Simulation summary

Cu3NbTe2S2 (Cmm2); GGA-PBEsol; min. optical phonon freq. at Γ (imag. as negative) 68.05 cm-1
Co1 Ni1 Ru1 (Imm2); PET-OMat-S (machine-learned potential); min. optical phonon freq. at Γ (imag. as negative) 174.3 cm-1
La2 O6 Ti1 V1 (Fm-3m); LDA; min. optical phonon freq. at Γ (imag. as negative) -131.3 cm-1
Co4 Mo1 W1 (F-43m); MACE-MPA-0 (machine-learned potential); min. optical phonon freq. at Γ (imag. as negative) 28.93 cm-1
I4 Li1 Na3 (P-43m); PET-OMAD-S (machine-learned potential); min. optical phonon freq. at Γ (imag. as negative) 21.23 cm-1
C5 Hf1 Nb2 Ta2 (R-3m); PET-MAD-S 1.6 (machine-learned potential); min. optical phonon freq. at Γ (imag. as negative) 79.88 cm-1
Hg3 S2 Te1 (P3m1), in the unit cell of Cd3S2Te; GGA-PBE; min. optical phonon freq. at Γ (imag. as negative) 15.20 cm-1
Cd1 Se1 Te1 Zn1 (R3m); r²SCAN; min. optical phonon freq. at Γ (imag. as negative) 39.66 cm-1
antifluorite Li2Te (Fm-3m); GGA-PBE; min. optical phonon freq. at Γ (imag. as negative) 244.4 cm-1; average ε_∞ 5.023; n_∞ (orientational average) 2.241; optical anisotropy Δn (n_e − n_o) 0.000
Ga2NP (P3m1), on the lattice of Al2NP; MACE-MPA-0 (machine-learned potential); min. optical phonon freq. at Γ (imag. as negative) 89.14 cm-1
AgPO3 (R3m); SevenNet-l3i5 (machine-learned potential); min. optical phonon freq. at Γ (imag. as negative) -143.3 cm-1
cubic SnP, -4.5% strain applied along the [001] axis; MACE-MPA-0 (machine-learned potential); min. optical phonon freq. at Γ (imag. as negative) 80.88 cm-1
O9 Ru1 Sr3 Zr2 (P4/mmm); MACE-MPA-0 (machine-learned potential); min. optical phonon freq. at Γ (imag. as negative) -78.14 cm-1
C1 Si1 (P3m1), +2.4% (10-10) biaxial strain, out-of-plane dimension fixed; GGA-PBEsol; min. optical phonon freq. at Γ (imag. as negative) 160.5 cm-1; average ε_∞ 7.280; n_∞ (orientational average) 2.698 [lab value: unstrained C1 Si1 (F-43m): electronic permittivity = 6.52; unstrained C1 Si1 (moissanite, P63mc): refractive index = 2.69 (single crystal)]
MoFeGa (I4mm); PET-OMat-S (machine-learned potential); min. optical phonon freq. at Γ (imag. as negative) 175.6 cm-1
Al2 Li1 Rh1 (Fm-3m); GGA-PBE; min. optical phonon freq. at Γ (imag. as negative) 202.3 cm-1
Ge1 Si5 (P3m1); PET-OMAD-S (machine-learned potential); min. optical phonon freq. at Γ (imag. as negative) 77.31 cm-1
Cd2 S1 Te1 (P3m1); GGA-PBEsol; min. optical phonon freq. at Γ (imag. as negative) 26.11 cm-1
antifluorite Mg2Ge (Fm-3m), on the lattice of Mg2Si; AM05; min. optical phonon freq. at Γ (imag. as negative) 230.5 cm-1
Sn2SeTe (R-3m); r²SCAN; min. optical phonon freq. at Γ (imag. as negative) -49.53 cm-1
Ba2 Hf1 O6 Pb1 (P4/mmm); MACE-MPA-0 (machine-learned potential); min. optical phonon freq. at Γ (imag. as negative) 68.49 cm-1
Hg1 S1 Se1 Zn1 (R3m); CHGNet 0.3.0 (machine-learned potential); min. optical phonon freq. at Γ (imag. as negative) 33.16 cm-1
Ga1 N2 Sc1 (P4/mmm), in the unit cell of ScAlN2; PET-OMAD-S (machine-learned potential); min. optical phonon freq. at Γ (imag. as negative) 168.1 cm-1
Ge2 Si1 Sn1 (I-42d), uniaxial [001] strain of +2%, laterally clamped; GFN1-xTB (tight binding); min. optical phonon freq. at Γ (imag. as negative) 47.57 cm-1